compound & space group & case & experimental value & theory & remark & ionisation energy [eV] \\
\hline
(111)-oriented elemental silicon surface & - & 12.6 Å film, hydrogen-capped & - & SCAN & - & 4.97 \\
gallium monoselenide & - & V_{Se}^0 center in a sheet, 32-atom cell & - & DFT-LDA & - & 5.49 \\
(010)-oriented In2GaP2As surface & Imm2 & 6.1 Å film & - & DFT (PBE) & - & 4.86 \\
CaCdS2O8 & Amm2 & (010) surface, 3.5 Å film & - & vdW-DF2 & - & 7.48 \\
(110)-oriented CsCl-type muriate of potash surface & - & 13.6 Å film & KCl (Fm-3m): ionisation energy 8.72 eV (photoelectric threshold) & HSE06@PBE & - & 6.58 \\
(110)-oriented α-caesium chloride surface & - & 11.2 Å film & CsCl (Pm-3m): ionisation energy 7.71 eV (photoelectric threshold) & DFT-LDA & - & 5.68 \\
(111)-oriented cesium chlorostannate surface & Fm-3m & 11.5 Å film & - & DFT-LDA & - & 6.96 \\
(010)-oriented ordered LiTa0.5Nb0.5O3 surface & Amm2 & 13.1 Å film & - & DFT-LDA & - & 8.00 \\
(11-20)-oriented InAl2N2As surface & P3m1 & 5.2 Å film & - & r2SCAN+D3(BJ) & - & 4.97 \\
beta-zirconium(II) iodide & - & freestanding sheet, 2 layers & - & DFT-LDA & doubtful: the result may have an error that comes from the set-up or the analysis & 4.00 \\
C & Fd-3m & (111) surface, 8.2 Å film, hydrogen-capped & - & DFT-LDA & - & 3.91 \\
(11-20)-oriented TaSi3C4 surface & P3m1 & 6.3 Å film & - & DFT (PBE) & - & 4.53 \\
In2MoO6 & P42/mnm & (001) surface, 4.8 Å film & - & DFT (PBE) & - & 5.16 \\
(11-20)-oriented TiSiC2 surface & P3m1 & 8.0 Å film & - & PW91 & - & 4.17 \\
(110)-oriented gallium monophosphide surface & - & 11.7 Å film & ionisation energy 5.95 eV ((110) face) & revPBE & - & 5.29 \\
(110)-oriented zincblende mercury(II) selenide surface & - & 4.4 Å film & HgSe (F-43m): ionisation energy 5.8 eV (photoelectric threshold) & RPBE & - & 5.22 \\